CdSiO$_{3}$ (cadmium metasilicate) [Pmn2$_{1}$] (P = 2 GPa) was studied in MACE-MPA-0 (machine-learned potential), where its atomic volume equals 12.8 Å3/atom. As measured, CdSiO3 (P21/c) at ambient pressure has a volume of 12.62 Å³/atom (293 K, diffraction).
Within DFT (PBE), CoCu$_{3}$ [Fm$\bar{3}$m] is found to have an atomic volume of 11.8 Å3/atom.
V2NbMoO8 [Cmmm] was studied in DFT (PBE), where its atomic volume equals 10.9 Å3/atom.
Within optB86b-vdW, NiAs-type molybdenum mononitride [P6$_{3}$/mmc] is found to have an atomic volume of 9.9 Å3/atom. Measurements on MoN (P63mc) find a volume of 10.01 Å³/atom (diffraction).
Al$_{3}$NAsSb [P3m1] was studied in r2SCAN meta-GGA, where its atomic volume equals 20.3 Å3/atom.
PbSb2O6-type strontium metaantimonate (-2% axial strain in the [0001] direction) was studied in DFT (PBEsol), where its atomic volume equals 14.4 Å3/atom. When unstrained SrSb2O6 (P-31m) is measured, the volume is 14.35 Å³/atom (294 K, diffraction).
α-lithium oxide (under biaxial strain of -0.8% in the (111) plane) was studied in rigid-ion Morse (force field), where its atomic volume equals 8.2 Å3/atom. In experiments on unstrained Li2O (Fm-3m), the volume is 8.23 Å³/atom (diffraction).
Within DFT (PBE), InBTeF$_{4}$ [F$\bar{4}$3m] is found to have an atomic volume of 16.3 Å3/atom.
VAl$_{5}$ [R$\bar{3}$c] (under biaxial strain of +2% in the (0001) plane) was studied in DFT (PBE), where its atomic volume equals 15.8 Å3/atom.
Within DFT (PBEsol), monoclinic indium germanate (under biaxial strain of +1.5% in the (001) plane) is found to have an atomic volume of 13.2 Å3/atom. In experiments on unstrained In2Ge2O7 (C2/m), the volume is 12.73 Å³/atom (300 K, diffraction).
Cu$_{2}$In$_{2}$Se$_{3}$S [C2] (+1.6% axial strain in the [010] direction) was studied in WC, where its atomic volume equals 23.9 Å3/atom.
Within SCAN, NbHfPb2O6 [Fm-3m] is found to have an atomic volume of 13.7 Å3/atom.
Within PET-OMat-S (machine-learned potential), SrTiNi$_{2}$Bi$_{2}$ [R3m] is found to have an atomic volume of 23.1 Å3/atom.
Within SevenNet-l3i5 (machine-learned potential), CeLaTa2Te2 [P4mm] is found to have an atomic volume of 29.6 Å3/atom.
NbMoS$_{3}$Se [P3m1] was studied in PBE+D3(BJ), where its atomic volume equals 18.5 Å3/atom.
Within r2SCAN+rVV10, HfPtS$_{2}$Se$_{2}$ [Pm] (-3% axial strain in the [010] direction) is found to have an atomic volume of 21.7 Å3/atom.
Within MACE-MPA-0 (machine-learned potential), Ti$_{2}$TaNbO$_{8}$ [C2/m] is found to have an atomic volume of 11.5 Å3/atom.
Within PET-OMAD-S (machine-learned potential), In$_{3}$B$_{3}$N$_{5}$As [P3m1] is found to have an atomic volume of 12.0 Å3/atom.
ζ-dimanganese nitride (-1.2% axial strain in the [001] direction) was studied in PET-OMat-S (machine-learned potential), where its atomic volume equals 9.7 Å3/atom.
MgB$_{2}$ZrO$_{6}$ [R$\bar{3}$] was studied in DFT (PBE), where its atomic volume equals 10.2 Å3/atom.
Within CHGNet 0.3.0 (machine-learned potential), Ag$_{2}$PdSn [Pm] (remark: doubtful: it relaxed to a cell whose proportions differ from the given one's by over 8%) is found to have an atomic volume of 18.7 Å3/atom.
Within PET-OMat-S (machine-learned potential), Ta3Co8Al [R3m] is found to have an atomic volume of 12.4 Å3/atom.
Within DFT (PBE), Fe$_{4}$PtNi$_{3}$ [Cmmm] is found to have an atomic volume of 12.0 Å3/atom.
CuPt-ordered Ga$_{2}$PAs (under biaxial strain of -1% in the (0001) plane) was studied in SCAN, where its atomic volume equals 21.3 Å3/atom.
In$_{3}$Al$_{2}$As$_{4}$Bi [R3m] was studied in MACE-MPA-0 (machine-learned potential), where its atomic volume equals 28.6 Å3/atom.
Within AM05, Pb$_{3}$ZnSeTe$_{3}$ [R3m] is found to have an atomic volume of 38.6 Å3/atom.
Ba$_{2}$Ag$_{2}$CSe [P$\bar{6}$m2] (P = 0.5 GPa) was studied in PET-MAD-S 1.6 (machine-learned potential), where its atomic volume equals 25.2 Å3/atom.
GeSi$_{3}$O$_{8}$ [P$\bar{4}$] (under biaxial strain of +1.6% in the (001) plane) was studied in DFT (PBEsol), where its atomic volume equals 15.7 Å3/atom.
PbGa$_{2}$ZrO$_{6}$ [R32] was studied in DFT (PBEsol), where its atomic volume equals 11.3 Å3/atom.
Ga$_{2}$Al$_{2}$P$_{3}$As [Pm] (+1.2% axial strain in the [100] direction) was studied in PET-MAD-S 1.6 (machine-learned potential), where its atomic volume equals 21.1 Å3/atom.
cadmoselite (cadmium selenide) was studied in PW91, where its atomic volume equals 29.5 Å3/atom. Experimentally, it has a volume of 28.05 Å³/atom (diffraction).
LaScNb$_{2}$O$_{8}$ [I$\bar{4}$] was studied in DFT (PBEsol), where its atomic volume equals 12.2 Å3/atom.